DFT results

CuAl2-type iron distannide / GGA-PBEsol (remark: not the ground state) / density of electronic states g(E) within roughly 0.4 eV on either side of the Fermi level: 0.622 states/eV per atom / degree of spin polarisation around E_F: -32.72 % / max. atomic spin moment m_s: 1.599 Bohr magnetons [experiment: ordered moment = 1.7 μB (for Fe, at 5 K)]
tetragonal BaZnTiSe4 in P4/nbm, no. 125 / r2SCAN+D3(BJ) / m_h* (harmonic average over directions): 0.759 m0
monoclinic TiMoW4PtAl in Pm, no. 6 / r2SCAN-L / formation energy: -0.12 eV atom⁻¹
cubic Cs2MgFeC6N6 in Fm-3m, no. 225, neutral interstitial Xe atom, 32-atom cell, chemical potentials of the pure elements / r²SCAN (remark: doubtful: it includes the strain energy of another functional's geometry) / formation energy: 3.37 eV
monoclinic Ge3AsP2 in C2/m, no. 12, two-dimensional crystal, 2-layer slab / DFT-LDA / ionization potential: 5.27 eV
orthorhombic Ti3Ni in Imm2, no. 44, Fe on the Ni site, 1 in every 9 substituted / GGA-PBEsol / density of electronic states g(E) within roughly 0.4 eV on either side of the Fermi level: 1.192 states/eV per atom
(001)-oriented tetragonal Rh2MoO6 surface in P4_2/mnm, no. 136, 13.5 Å thick film / r²SCAN / density of electronic states g(E) within roughly 0.2 eV on either side of the Fermi level: 0.333 states/eV per atom
hexagonal Hf3Zr3CoAl2 in P-62m, no. 189 / WC / density of electronic states g(E) within roughly 0.4 eV on either side of the Fermi level: 0.995 states/eV per atom
tetragonal CaMg4Pd2 in P4_2/mnm, no. 136, Cd on the Mg site, 1 in every 16 substituted / GGA-PBEsol / density of electronic states g(E) within roughly 0.4 eV on either side of the Fermi level: 0.425 states/eV per atom
Fe2Ge, film, in (110) orientation,, thickness ≈ 11 Å, Co substituted for the outermost Fe / r²SCAN / net magnetization: 1.45 μB/atom
(100)-oriented tetragonal Ti4Fe surface in I4/m, no. 87, 3.5 Å thick film / r²SCAN / surface energy γ: 2.31 J/m2
monoclinic ordered ZrS1.75Se0.25 in Cm, no. 8 / rVV10 (remark: doubtful) / m_e*: 0.64 m0
triclinic LiInI4O12 in P-1, no. 2, two-dimensional crystal, 1-layer-thick film / GW (G₀W₀@r2SCAN) / theoretical electronic band gap: 5.97 eV [experiment: bulk LiInI4O12 (P-1): band gap = 4.27 eV (optical diffuse reflectance)]
(110)-oriented tetragonal Mo3Cr4 surface in I4/mmm, no. 139, 4.2 Å thick film / DFT-LDA / vacuum work function: 4.50 eV
RbCaBrI2 in P21/m, (010) surface, 4.6 Å film / HISS / ionization potential: 7.49 eV
ZrNb2P in Cmcm / MS0 / density of electronic states g(E) within roughly 0.4 eV on either side of the Fermi level: 0.498 states/eV per atom